Calculations on B2 NiSi (space group Pm-3m) with SevenNet-l3i5 (machine-learned potential) yield a volume per atom of 11 Å³ per atom. When NiSi (Pnma) is measured, the volume is 12.10 Å³/atom (diffraction).

Calculations on HfZr3N4 (space group P-6m2) with MACE-MPA-0 (machine-learned potential) yield a volume per atom of 12 Å³ per atom.

Calculations on GaAlNSb (space group P3m1, no. 156) with DFT-PBEsol yield a volume per atom of 19 Å³ per atom.

Calculations on CsTiBr₃ (space group P6₃/mmc, no. 194) with SevenNet-l3i5 (machine-learned potential) yield a volume per atom of 33 Å³ per atom. When it is measured, the volume is 32.27 Å³/atom (diffraction).

Calculations on HgIn2As2Br2 (space group C2) with PW91 yield a volume per atom of 33 Å³ per atom.

Calculations on BaCaZr₂O₆ (space group P4/mmm, no. 123) (at 2.5 GPa) with PET-MAD-S 1.6 (machine-learned potential) yield a volume per atom of 14 Å³ per atom.

Calculations on Hf6CN5 (space group C2/m) (+1.6% uniaxial strain along [100]) with DFT-r2SCAN yield a volume per atom of 12 Å³ per atom.

With PET-OMat-S (machine-learned potential), we obtain for TiMo₂CrB₄ (space group Amm2, no. 38) (-1% biaxial strain parallel to (100)) a volume per atom of 10 Å³ per atom.

Calculations on tetragonal BaFe₂As₂ (space group I4/mmm, no. 139) with SevenNet-l3i5 (machine-learned potential) yield a volume per atom of 20 Å³ per atom. Measurements on it find a volume of 20.43 Å³/atom (293 K, diffraction).

With PET-OMat-S+D3(BJ) (machine-learned potential), we obtain for Ga₄TeSe₃ (space group P3m1, no. 156) a volume per atom of 26 Å³ per atom.

Calculations on anatase TiO2 (space group I41/amd) (+0.75% biaxial strain in the (001) plane) with Buckingham (force field) yield a volume per atom of 11 Å³ per atom. In the lab, unstrained TiO2 (I41/amd) shows a volume of 11.36 Å³/atom (diffraction).

Calculations on Mg₃CdF₈ (space group Pmmm, no. 47) with DFT-PBEsol yield a volume per atom of 12 Å³ per atom.